Simulation summary

Compound & Space group & Case & Functional & Remark & Result & lab value \\
\hline
YRbCs₂Cl₆ & Fm3̄m & - & GGA-PBEsol & - & me* 0.44 mₑ & - \\
AlGa₃O₆ & R3 & (0001) biaxial strain, ε∥ = +3%, ε⊥ = 0 & PBE0@PBE & - & theoretical lowest direct bandgap 4.660 eV & Al0.5Ga1.5O3 (alloy, monoclinic beta, C2/m): band gap = 5.15 eV (film, XPS energy loss onset) \\
Cd2SSe & P4/mmm & - & SevenNet-0 (machine-learned potential) & - & volume 22.4 Å^3/atom & - \\
Sc₂Cu₂S₃Se & C2 & - & GGA-PBEsol & - & shortest Sc–neighbor distance in the first coordination shell 2.437 Å; largest Sc–ligand distance in the first coordination shell 2.562 Å & - \\
Ba2Zr2N3F3 & P-4m2 & - & PET-MAD-S 1.6+D3(BJ) (machine-learned potential) & without LO-TO splitting & maximum zone-center phonon frequency (no LO-TO splitting) 822 1/cm & - \\
Co₂Rh & P3̄m1 & (0001) biaxial strain, ε = +2% & PBE+rVV10L & - & magnetization M 1.15 μ_B/atom & - \\
TiCl3 & - & sheet & GGA-PBE & - & highest spin magnetic moment among all atomic sites 0.753 Bohr magnetons & - \\
B20 CoSi & P2₁3 & (001) biaxial strain, ε = -1% & GGA-PBE & - & volume 10.7 Å^3/atom & - \\
ZrHfSr₃O₇ & I4mm & - & GGA-PBEsol & - & formation energy per atom -3.33 eV per atom & - \\
RbKS3 & Cmc21 & +3% uniaxial strain along [001] & GGA-PBEsol & - & volume 28.0 Å^3/atom & - \\
CoV₃P₄O₁₆ & Pm & - & r2SCAN meta-GGA & - & highest spin magnetic moment among all atomic sites 1.840 Bohr magnetons & - \\
FeBi₂ScO₆ & R3 & (0001) biaxial strain, ε = +2% & mBJ & - & magnetization M 0.50 μ_B/atom & - \\
As₂Te₃ & C2/m & - & HSE06@PBE & - & theoretical energy band gap 0.49 eV & band gap = 1.0 eV (monoclinic, 0 K) \\
NiFe₂ & P3̄m1 & (0001) biaxial strain, ε = -2.4% & GGA-PBE & - & magnetization M 1.92 μ_B/atom & - \\
Rb3FeSn2O7 & C2/c & - & PBE+U & - & highest spin magnetic moment among all atomic sites 4.220 Bohr magnetons & - \\
BiAlPb₂O₆ & Fm3̄m & at a pressure of 8 GPa & HSE06@PBE & - & theoretical energy band gap 2.06 eV & - \\